Zn7Al [I4/mmm, #139] / HISS / density of states within about 0.2 eV of the Fermi level: 0.243 states/eV per atom
ordered In1.5Al0.5O3 [P-6m2, #187], neutral missing O atom (next to 4 In), relative to the pure elements, supercell of 30 atoms / HSE06 (remark: doubtful: it includes the strain energy of another functional's geometry) / formation energy: 3.71 eV
NiNbO4 [C2/m, #12], (001) slab, 18.4 Å thin film / HSE06 / work function: 6.91 eV
SrPd2In [P63/mmc], (10-10) surface, 4.0 Å film / HSE06 (remark: doubtful) / density of states within about 0.2 eV of the Fermi level: 0.454 states/eV per atom
zinc blende InAs [F-43m, #216] / PBE0-1/3 / calculated widest gap near the Fermi level: 1.555 eV / calculated gap between filled and empty levels: 1.555 eV; vs expt.: band gap 0.42 eV (zinc blende)
Fr2PtH2 [I4/mmm], Pd substituting for Pt, 1 in 5 / PBEsol / calculated widest gap near the Fermi level: 1.099 eV / calculated gap between filled and empty levels: 1.099 eV
LiCeCu2P2, (11-20) slab, slab thickness of about 8 Å / HSE06 (remark: doubtful) / electron affinity: 3.32 eV
Ag2Al [C2/c, #15], (001) slab, 9.2 Å thin film / r2SCAN+SOC / density of states within about 0.2 eV of the Fermi level: 0.343 states/eV per atom
V3Ru2Ga2 [R-3m, #166] / TM (remark: doubtful: it includes the strain energy of another functional's geometry) / formation energy: -0.43 eV per atom
PbSb2O6-type CaSb2O6 [P-31m] / SCAN / formation energy: -2.12 eV per atom
SrYCr2O8 [I-4m2, #119] / r2SCAN+rVV10 / density of states within about 0.4 eV of the Fermi level: 0.363 states/eV per atom / spin polarisation near the Fermi level: 95.90 % / largest spin moment on one atom: 0.481 μB
AuOCl [R-3, #148], P substituting for O, 1 of 12 replaced / optB88-vdW / net spin moment of the cell: 0.999 μB / largest spin moment on one atom: 0.218 μB
IrNiCu4 [P4/mmm, #123], (101) slab, 10.1 Å thin film / r²SCAN / surface energy: 2.03 J/m²
Nb4Ru5Ir [P-1, #2] / WC / density of states within about 0.2 eV of the Fermi level: 0.661 states/eV per atom
V3AsN [Cmcm, #63], C substituting for N, 1 of 6 replaced / mBEEF (remark: doubtful: it includes the strain energy of another functional's geometry) / substitution energy: 1.08 eV
AuInSn2 [R3m], (11-20) surface, 4.3 Å film / rMS-RPBEl / work function: 4.12 eV
PoSbBr [P3m1, #156], isolated sheet, layer count 1 / HISS+SOC / calculated band gap: 1.12 eV
YFe4Ni8 [C2/m, #12], neutral missing Ni atom (14-fold site), relative to the pure elements, supercell of 26 atoms / PET-OMat-S (machine-learned potential) / formation energy: 1.71 eV
Fe5Al [P4/mmm, #123], Si substituting for Al, 1 of 4 replaced / PBEsol+DMFT / largest lasting moment of a d shell in the paramagnet: 1.980 μB / largest instantaneous moment of a d shell: 2.424 μB
CaZnF5 [C2/c, #15], Hg substituting for Zn, 1 of 4 replaced / HSE06 / substitution energy: 1.12 eV
Fe5Ag2Pt2Ni [Pmm2, #25] / r²SCAN / magnetic moment: 1.65 μB per atom
HfRhPtZn [I-4m2, #119], neutral Pt-on-Zn antisite, relative to the pure elements, supercell of 32 atoms / r2SCAN+SOC (remark: doubtful: it includes the strain energy of another functional's geometry) / formation energy: -0.10 eV
B1 InP, Ca substituting for In, 1 of 16 replaced / HSE06 / substitution energy: -1.75 eV
NbMo3S2Se6 [P3m1, #156] / GFN1-xTB (tight binding) (remark: doubtful: it relaxed to a cell whose proportions differ from the given one's by over 8%) / density of states within about 0.4 eV of the Fermi level: 0.360 states/eV per atom
PdNb2Te6, Ir substituting for Nb in a sheet, 1 of 6 replaced / rev-vdW-DF2 (remark: doubtful) / work function: 4.66 eV
Y2Co2Ga [Cmmm, #65] / PBEsol+DMFT / largest lasting moment of a d shell in the paramagnet: 0.293 μB / largest instantaneous moment of a d shell: 1.451 μB / mass enhancement of the quasiparticles: 1.395
Cs2SeS2 [Cmc21], O substituting for S, 1 in 12 / HSE06 / calculated widest gap near the Fermi level: 2.024 eV / calculated gap between filled and empty levels: 2.024 eV
Ba3ScNb2O9 [P-3m1, #164], neutral missing Nb atom, relative to the pure elements, supercell of 30 atoms / optPBE-vdW (remark: doubtful: it includes the strain energy of another functional's geometry) / formation energy: 11.71 eV
ordered PtS0.25Se1.5Te0.25 [P1, #1], Sb substituting for S, 1 of 4 replaced / SevenNet-0 (machine-learned potential) (remark: doubtful: it includes the strain energy of another functional's geometry) / substitution energy: -0.37 eV
TiRuAgAl [I-4m2, #119], (100) slab, 3.7 Å thin film / HSEsol (remark: doubtful) / work function: 3.75 eV
Fe3Ni5 [Cmmm, #65] / optPBE-vdW / density of states within about 0.4 eV of the Fermi level: 0.890 states/eV per atom / spin polarisation near the Fermi level: -49.04 % / largest spin moment on one atom: 2.671 μB
MnCu4S5 [I-4] / PBEsol / elastic constant C13: 84.68 GPa / elastic constant C33: 117.5 GPa / elastic constant C44: 31.69 GPa / largest spin moment on one atom: 1.563 μB / Poisson's ratio (Hill average): 0.385 / longitudinal speed of sound in a polycrystal: 5.231 km/s